First-principles data

GGA-PBEsol predicts that orthorhombic indium gallium phosphide In$_3$GaP$_4$ in Amm2 (+1.12% shear deformation between [100] and [010]) has a calculated smallest direct gap of 0.531 eV. When In0.75Ga0.25P (P63mc) is measured, the band gap is 1.6 eV (nanostructure, 10 K, photoluminescence assigned to band-to-band emission).
GLLB-SC gives orthorhombic indium gallium phosphide InGa$_2$P$_3$ in Cmc2$_1$ (+1% strain applied along the [100] axis) a calculated smallest direct gap of 1.945 eV.
GW (G0W0@PBE) gives layered lithium cobalt oxide (ε_biax = -1.5% in the (11-20) plane) a calculated smallest direct gap of 2.048 eV.
rev-vdW-DF2 gives NaLiC2 in C2/c (-1.5% biaxial strain in the (001) plane) a calculated smallest direct gap of 3.635 eV.
HSE06@PBE gives orthorhombic Ge$_2$N$_2$O in Imm2 (+3% strain applied along the [010] axis) a calculated smallest direct gap of 3.888 eV.
r²SCAN predicts that monoclinic rubidium tantalum niobium oxide Rb$_3$TaNb$_2$O$_9$ in Cm (fixed K$_3$TaNb$_2$O$_9$ cell) has a calculated smallest direct gap of 2.761 eV.
GW (G0W0@LDA) predicts that trigonal BaMg$_2$Bi$_2$ intermetallic in P$\bar{3}$m1 (+2.4% strain applied along the [0001] axis) has a calculated smallest direct gap of 1.094 eV.
HSE gives Sr2TiSnO6 in Fm-3m (at 6 GPa) a calculated smallest direct gap of 4.888 eV.